First-principles data

antifluorite disodium selenide | PBE+D3 | cell volume per atom 25.1 Å³/atom; vs experimental value: volume 26.31 Å³/atom (diffraction)
rhombohedral silver tantalate (space group R3c), at the r²SCAN equilibrium geometry | HSE06 | calculated smallest direct band-gap energy Eg,dir 3.55 eV